scheelite-type KRuO4, (001) slab
functional: r2SCAN
surface energy: 0.19 J/m^2

TiSi26C27 in F-43m, No. 216
functional: r2SCANh
magnetic moment: 0.00 μB per atom

YS2 in P2_1/c, No. 14
functional: r2SCAN
clamped-ion permittivity ε_∞ computed with the r2SCAN functional: 8.62

Al15RhGe16O48 in P312, No. 149
functional: r2SCAN
B_0: 145 GPa

Sr2Pt3 in Cmce
functional: r2SCAN
calculated band gap: 0.00 eV

nickeline (NiAs) in P63/mmc, (11-20) surface, no spin
functional: r2SCAN
surface energy: 0.93 J/m^2

Rh2NbGa in I4/mmm, (101) surface
functional: r2SCAN
surface energy: 2.33 J/m^2

La2MgCu2 in P4/mbm
functional: r2SCAN
B_0: 52 GPa

luzonite-type InGa3P4
functional: HSE06
volume: 21.6 Å^3/atom

luzonite-type In3GaAs4 in P-43m, No. 215, carbon on the arsenic site
functional: derived from HSE06, and from a hydrogen-like model (on r2SCAN+rVV10's band mass), and from the study of a defect (r2SCAN+rVV10, against HSE06's band edges)
formation energy of ionized C at the VBM: 2.68 eV

YAg2 in I4/mmm, No. 139, (110) slab
functional: r2SCAN
surface energy: 1.04 J/m^2

Mg7ZnSb8F40 in P1, No. 1
functional: HSE06
calculated E_g^SOC: 5.50 eV

IrP3O9 in P-1
functional: r2SCAN
B_0: 26 GPa

Ag2ZnSnSeS3 in Cm, No. 8
functional: r2SCAN
magnetic moment: 0.00 μB per atom

ScNb4C4 in C2/m, No. 12
functional: r2SCAN
magnetic moment: 0.00 μB per atom

Tb2NiRh2 in Cmce, No. 64
functional: PBEsol
mass density: 10.50 g/cc
energy above the convex hull of competing phases: 52 meV per atom
density of states at the Fermi energy: 0.54 per eV per atom

NaZnGe in Imm2, No. 44, (011) slab
functional: r2SCAN
surface energy: 0.46 J/m^2

Sc2Ge3O9 in P6_3/mcm, No. 193
functional: r2SCAN
total (electronic + ionic) dielectric constant: 11.1

AgCuZnGeTe4 in I-4, No. 82
functional: r2SCAN+rVV10
E_form: -0.18 eV per atom

InGa3O6 in P-1
functional: DD-RSH-CAM with spin-orbit coupling
calculated minimum direct energy gap less the fundamental gap with the dielectric-dependent range-separated hybrid DD-RSH-CAM: 0.06 eV

Ag3MnF7 in P4/mnc, No. 128
functional: r2SCAN+rVV10
remark: the magnetic order is undecided
maximum local magnetic moment: 2.47 Bohr magnetons
μ_0M_s: 0.24 T
ferromagnetic stabilization energy relative to the lowest competing magnetic order: 0.0 meV per magnetic atom

Fe3Co4Si in I4/mmm, No. 139, (100) slab
functional: r2SCAN
work function: 4.87 eV

LuWO4 in P2/c, No. 13
functional: r2SCAN+rVV10
calculated band gap: 0.46 eV

AlPO4 in I-4, No. 82
functional: HSE06
calculated band gap: 7.81 eV
experiment: AlPO4 (phase not stated): optical gap 8.1 eV

Rb5DyO4 in Pbca, No. 61
functional: r2SCAN, with faces that a learned potential relaxed and DFT didn't
energy of formation of a 5 nm nanocrystal based on surface slabs optimised with an ML potential instead of DFT: -1.740 eV per atom

Mg3Co3(AsO4)4 in P-1, (010) surface, on: anion
functional: r2SCAN+U
H adsorption energy at an anion site: -2.86 eV

Zr3ZnO in Cmcm, No. 63
functional: r2SCAN
mass density: 6.96 g/cc
energy above the convex hull of competing phases: -12 meV per atom
cohesive energy per atom: 5.61 eV per atom
density of states at the Fermi energy: 0.63 per eV per atom

Bi4O7 in P-1
functional: HSE06
calculated direct band gap: 2.31 eV
calculated E_g^SOC: 2.12 eV
experiment: band gap 1.89 eV (optical gap quoted from earlier work)

Fe5Ga3Si2 in Cmcm
functional: r2SCAN
maximum local magnetic moment: 2.44 Bohr magnetons
μ_0M_s: 0.00 T
magnitude of the spin polarization at the Fermi level: 0.00 %
ferromagnetic stabilization energy relative to the lowest competing magnetic order: -24 meV per magnetic atom

Pd5GaP in P4/mmm, No. 123, (101) slab
functional: r2SCAN
work function: 4.48 eV

K2Te in Fm-3m
functional: HSE06
calculated direct band gap: 2.99 eV
calculated E_g^SOC: 2.71 eV

Mg16Co15PdGe16 in I-42m
functional: r2SCAN
remark: the magnetic order is undecided
maximum local magnetic moment: 0.78 Bohr magnetons
μ_0M_s: 0.03 T
magnitude of the spin polarization at the Fermi level: 3 %